DFT results

As measured, BP (F-43m) has a smallest direct gap of 4.25 eV (film, photo- and electroreflectance).
Task: estimate the an optimally tuned hybrid result for zinc-blende BP (space group F-43m) (on the r2SCAN structure).
Answer: theoretical least direct gap 4.40 eV

Task: estimate the r²SCAN result for LaCsP₄O₁₂ (space group P2₁).
Answer: lattice constant a 7.262 Å, lattice constant b 9.340 Å, lattice constant c 8.883 Å and cell angle β 99.41 degrees

When WBaO4 (I41/a) is measured, the refractive index is 1.84.
Q: What does PBE+U give for scheelite-type WBaO₄ (space group I4₁/a) (remark: of the electrons alone, at long wavelengths)?
A: The refractive index is 1.84 and the birefringence is 0.00268.

Task: estimate the PBE0 result for orthorhombic MnEuO₃.
Answer: spin moment of Eu 5.88 μB and spin moment of Mn 3.29 μB

Experimentally, Cs3Sb2Cl9 (P321) has an optical gap of 2.86 eV (single crystal, 295 K, UV-vis absorption edge).
Q: What does an optimally tuned hybrid with spin-orbit coupling give for α-Cs3Sb2Cl9 (space group P321) (on the r2SCAN+rVV10 structure)?
A: The theoretical band gap is 3.6 eV.

When KO2 (I4/mmm) is measured, the volume is 18.16 Å³/atom (diffraction).
Task: estimate the HSE result for CaC2-type KO₂.
Answer: volume 18 Å³/atom

Q: What does vdW-DF2 give for half-Heusler FeNbSb?
A: The net magnetic moment is 0.0 μB/atom.

Measurements on Pb2Nb2O15Se4 (monoclinic) find a band gap of 3.15 eV.
Q: What does PBE0 give for Pb₂Nb₂O₁₅Se₄ (space group C2/c)?
A: The theoretical band gap is 4.8 eV.

Task: estimate the r2SCAN+D4 result for In₂EuAs₂ (space group P6₃/mmc).
Answer: formation energy -0.8 eV/atom

In experiments on As2S3 (P21/c), the formation enthalpy is -83 kJ/mol (orpiment, single crystal, 298 K).
Task: estimate the SCAN result for orpiment (As₂S₃).
Answer: formation energy -0.2 eV/atom

When Sb2S3 (Pnma) is measured, the smallest direct gap is 1.72 eV (single crystal, optical absorption).
Q: What does GGA-PBEsol give for stibnite (Sb₂S₃)?
A: The theoretical least direct gap is 1.20 eV.

Experimentally, GdB6 (Pm-3m) has a = 4.12 Å (D2_1 (CaB6 type)).
Q: What does PBE+D3 give for GdB₆ (space group Pm3̄m)?
A: The lattice constant a is 4.079 Å.